DFT results

We ran DFT-PBE on orthorhombic C₆Ta₅V [Pmmm] and found that its density of states within about 0.4 eV of the Fermi energy is 0.400 states/eV per atom.
When InGa2AsSb2 [I-4m2] (-0.5% uniaxial strain along [100]) is calculated with optB86b-vdW, the calculated band gap E_g is 0.00 eV.
We ran HSE06@PBE on tetragonal O₆Pb₂SnZr [I4/m] (pressurized to 8 GPa) and found that its calculated band gap E_g is 3.29 eV.
We ran DFT-PBE on tetragonal CdHgO₂ [P4/mmm] (+0.8% equibiaxial strain in (001)) and found that its strain along the (001) plane normal is -1.086 %.
When trigonal Bi₂GeSb₂Te₇ [P-3m1] is calculated with rev-vdW-DF2, the V/N is 32.4 Å3/atom.
We ran DFT-r2SCAN on orthorhombic Al₃Cu₂Ir [Fmm2] and found that its density of states within about 0.2 eV of the Fermi energy is 0.306 states/eV per atom.
We ran DFT-PBEsol on cubic SbZn₃ [Pm-3m] (in the TiZn₃ lattice) and found that its calculated band gap E_g is 0.00 eV.
When Ti3ZrN4 [C2/m] is calculated with DFT-r2SCAN, the V/N is 10.2 Å3/atom.
We ran DFT-PBE on rhombohedral Al₄C₃ (+4.5% equibiaxial strain in (0001)) and found that its V/N is 12.6 Å3/atom. Experiment gives unstrained Al4C3 (R-3m) a volume of 11.42 Å³/atom (diffraction).
When monoclinic HfO₄Zr [P2₁] (+1.2% equibiaxial strain in (010)) is calculated with DFT-PBEsol, the electron band mass is 1.62 m₀.
We ran PW91 on monoclinic Al₂GaN₄Sc [Cm] (remark: doubtful: it includes the strain energy of another functional's geometry) and found that its formation energy from the elements is -1.17 eV/atom.
When orthorhombic BaCaO₆Zr₂ [Pmm2] (in the BaSrZr₂O₆ lattice) is calculated with HSE06@PBE, the calculated lowest direct bandgap is 5.454 eV.
We ran DFT-PBE on monoclinic AlGa₂InO₆ [Cm] and found that its electron band mass is 0.23 m₀.
When tetragonal Ag₃Ni₃Sn₂ [P4mm] is calculated with vdW-DF-cx, the formation energy from the elements is 0.01 eV/atom.
When monoclinic Ba₂O₉SrTi₃ [Pm] (-1.6% equibiaxial strain in (001)) is calculated with rigid-ion Morse (force field) (remark: doubtful), the V/N is 12.4 Å3/atom.
When trigonal Ga₄SSe₃ [P3m1] is calculated with optB88-vdW, the formation energy from the elements is -0.66 eV/atom.